First-principles data

Q: What does r²SCAN+D4 give for trirutile zinc antimonate?
A: The formation energy from the elements is -1.66 eV atom⁻¹.

Task: estimate the r²SCAN result for lithium tetrafluoroberyllate (R-3, rhombohedral).
Answer: formation energy from the elements -3.34 eV atom⁻¹
When it is measured, the formation enthalpy is -2274 kJ/mol, or -3.367 eV/atom (298 K).

Task: estimate the r²SCAN result for cobalt diphosphide (P21/c, monoclinic).
Answer: formation energy from the elements -0.52 eV atom⁻¹

Task: estimate the PBE0 result for fluorite cadmium(II) fluoride.
Answer: formation energy from the elements -2.33 eV atom⁻¹
In the lab, CdF2 (Fm-3m) shows a formation enthalpy of -700.4 kJ/mol (C1 (fluorite), 298.15 K).

Q: What does r²SCAN give for cubic double perovskite barium zinc tungstate?
A: The formation energy from the elements is -2.67 eV atom⁻¹.

Q: What does r²SCAN give for CaMg2Bi2 (P-3m1, trigonal)?
A: The formation energy from the elements is -0.70 eV atom⁻¹.

Q: What does PBE+D3 give for neodymium dititanate (P21, monoclinic)?
A: The formation energy from the elements is -3.34 eV atom⁻¹.

Task: estimate the HSE06, corrected for spin-orbit coupling result for CsCl-type thallium(I) iodide (Pm-3m, cubic).
Answer: formation energy from the elements -0.61 eV atom⁻¹
Experiment gives TlI (Cmcm) a formation enthalpy of -30 kcal/mol.

Task: estimate the vdW-DF3-opt2 result for GdPd3 (Pm-3m, cubic).
Answer: formation energy from the elements -0.87 eV atom⁻¹
In experiments on it, the formation enthalpy is -319 kJ/mol (powder, direct synthesis calorimetry).

Task: estimate the r²SCAN+D3 result for strontianite (strontium carbonate).
Answer: formation energy from the elements -2.50 eV atom⁻¹
As measured, it has a formation enthalpy of -291.4 kcal/mol, or -2.527 eV/atom (strontianite).

Q: What does BEEF-vdW, with its ensemble's spread give for InCl3 (C2/m)?
A: The formation energy from the elements is -1.25 eV atom⁻¹.
When it is measured, the formation enthalpy is -128.4 kcal/mol (298 K).

Q: What does revTPSS give for pyrochlore ytterbium titanate?
A: The formation energy from the elements is -3.15 eV atom⁻¹.

Q: What does SCAN give for thallium bismuth sulfide (R-3m, rhombohedral)?
A: The formation energy from the elements is -0.41 eV atom⁻¹.

Q: What does revTPSS give for manganese germanium diphosphide chalcopyrite?
A: The formation energy from the elements is -0.04 eV atom⁻¹.

Task: estimate the HSE06+D3 result for α-cadmium arsenide (I41/acd, tetragonal).
Answer: formation energy from the elements -0.08 eV atom⁻¹
In experiments on it, the formation enthalpy is -56.01 kJ/mol (emf of a molten-salt cell).

Q: What does PBE+D3 give for rhombohedral neodymium aluminate?
A: The formation energy from the elements is -3.33 eV atom⁻¹.
In the lab, it shows a formation enthalpy of -1794.1 kJ/mol (perovskite, 298 K).

Task: estimate the GGA-PBEsol result for orthorhombic perovskite strontium plumbate.
Answer: formation energy from the elements -1.80 eV atom⁻¹
In the lab, it shows a formation enthalpy of -949.4 kJ/mol (powder, 298.15 K, isoperibol solution calorimetry in 6M HCl).

Q: What does BEEF-vdW give for barium nickel tungstate (Fm-3m, cubic)?
A: The formation energy from the elements is -2.35 eV atom⁻¹.

Task: estimate the revTPSS result for thulium nickel borocarbide (I4/mmm, tetragonal).
Answer: formation energy from the elements -0.55 eV atom⁻¹

Task: estimate the RPA result for L12 Pd3Sn (Pm-3m) (on the r2SCAN structure) (remark: from white Sn).
Answer: formation energy from the elements -0.58 eV atom⁻¹

Q: What does revTPSS give for ytterbium hexaboride (Pm-3m, cubic)?
A: The formation energy from the elements is -0.43 eV atom⁻¹.

Task: estimate the PBE+D3 result for CsSc(SeO3)2 (Pnma).
Answer: formation energy from the elements -1.80 eV atom⁻¹

Task: estimate the HSE result for Zr5Sn3 (P63/mcm).
Answer: formation energy from the elements -0.68 eV atom⁻¹
As measured, it has a formation enthalpy of -570 kJ/mol.

Task: estimate the DFT-LDA result for chalcopyrite manganese germanium diarsenide.
Answer: formation energy from the elements 0.20 eV atom⁻¹